We ran r²SCAN on Na substituting for Sr in Sr2VPO7 in Cm (1 in 6) and found that its lattice parameter a is 7.396 Å, its unit cell dimension b is 9.567 Å, its unit-cell edge length c is 4.856 Å, its mean distance between the dopant and its 6 nearest neighbours is 2.429 Å and its per-atom volume change ΔV/V_0 is -1.379 %.

When a (001) film of Ni2PtCo2 (approximately 8 Å in thickness, {110}-oriented in the parent tetragonal frame, iron in place of the outermost cobalt) is calculated with r²SCAN, the work function φ is 3.8 eV.

We ran r2SCAN-L on monoclinic CdAg2GeSeTe3 in Cm, No. 8 (remark: doubtful: it includes the strain energy of another functional's geometry) and found that its formation enthalpy is -0.2 eV atom⁻¹.

As measured, GeO2 (P42/mnm) has a volume of 9.21 Å³/atom (diffraction). When orthorhombic GeO2 (germanium(IV) oxide) in Pnma, No. 62 is calculated with r²SCAN (remark: doubtful: it relaxed to a cell whose proportions differ from the given one's by over 8%), the mean atomic volume is 12 Å^3/atom.

When the neutral V_Zr defect in rhombohedral Ta3ZrC4 in R-3m, No. 166 (supercell size: 32 atoms) is calculated with r²SCAN, the average nearest-neighbor outward relaxation at the defect site is 0.058 Å and the max. displacement of host atoms is 0.075 Å.

When monoclinic BiCuSrSe3 in P21/m, No. 11 is calculated with PET-OMat-S+D3(BJ) (machine-learned potential), the mean atomic volume is 26 Å^3/atom.

When RuDyAsO (P4/nmm) is measured, the volume is 16.20 Å³/atom (295 K, diffraction). We ran SOGGA on tetragonal RuDyAsO in P4/nmm, No. 129 and found that its mean atomic volume is 16 Å^3/atom.

When the (11-20) surface of YGaGe in P3m1 (10.3 Å film) is calculated with r2SCAN+D3(BJ)-ATM, the calculated energy gap is 0.0 eV.

When the neutral Ti_Cu defect in orthorhombic AlCuTi2 in Pmmm, No. 47 (supercell size: 32 atoms) is calculated with AM05, the DOS within ~0.4 eV of E_F is 0.993 states/eV per atom.

When a (11-20) film of NiCo2Ir (thickness of about 8 Å, with substitution of the outermost Co by Ru) is calculated with HISS (remark: doubtful: the run may have ended in a false, metastable or unconverged electronic or spin state), the DOS within ~0.2 eV of E_F is 0.219 states/eV per atom, the near-E_F spin polarization is 2.16 % and the largest on-site spin moment is 2.333 μ_B.

We ran GGA-PBEsol on cubic GaNiCoTi(110) in F-43m, No. 216 (6.1-Å-thick slab) and found that its ⟨d_NN⟩ is 2.420 Å, its vertical distance between the film's topmost and bottommost nuclei is 4.280 Å and its minimum interatomic distance is 2.332 Å.

Experiment gives undoped HfO2 (phase not stated) a band gap of 5.68 eV. We ran GGA-PBEsol on the Fe_Hf defect in tetragonal HfO2 (hafnium(IV) oxide) in P42/nmc, No. 137 (sublattice concentration 1/16) (remark: doubtful) and found that its calculated largest spacing between adjacent energy levels near the Fermi level is 1.371 eV.